HSE predicts that Ta4Fe4Si7 (I4/mmm) has a computed bandgap of 0.0 eV. HSE gives monoclinic C8H18Cu2I2N2 (P2_1/c, #14) a computed bandgap of 4.0 eV. HSE predicts that K2PtC2 (P-3m1) has a computed bandgap of 1.6 eV. HSE gives monoclinic SnCs2SbH (P2_1/m, #11) a computed bandgap of 1.0 eV. HSE predicts that orthorhombic Sr2SiO4 has a computed bandgap of 6.2 eV. HSE gives Ba3WP4 (Pbca) a computed bandgap of 1.4 eV. GW (G₀W₀@r2SCAN) predicts that BiNiO3 (P-1) has a computed bandgap of 0.9 eV. Experimentally, BiNiO3 (P-1) has a band gap of 1.1 eV (triclinic distorted perovskite, powder, soft X-ray emission and absorption). r²SCAN predicts that TiTa4Mo5 (P4/mmm) has a computed bandgap of 0.0 eV. HSE predicts that rhombohedral Tl4CePu3S8 (thallium cerium plutonium sulfide) (R-3m, #166) has a computed bandgap of 2.4 eV. r²SCAN gives tetragonal MnRh3Pt12 intermetallic (P4/mmm, #123) a computed bandgap of 0.0 eV. r²SCAN gives cubic Ra2MgPaO6 (radium magnesium protactinium oxide) (Fm-3m, #225) a computed bandgap of 0.0 eV. HSE gives monoclinic LiNp2F8 (lithium neptunium fluoride) (C2/m, #12) a computed bandgap of 0.3 eV. HSE predicts that trigonal RhRbTeO6 (P312, #149) has a computed bandgap of 1.7 eV. r²SCAN predicts that monoclinic PdPt3Cu6 intermetallic (P2_1/m, #11) has a computed bandgap of 0.0 eV. HSE predicts that orthorhombic CsYCoS3 (cesium yttrium cobalt sulfide) (Cmcm, #63) has a computed bandgap of 2.5 eV. HSE gives trigonal TiBe2Ca3Si2As6O20 (P-3c1, #165) a computed bandgap of 4.0 eV.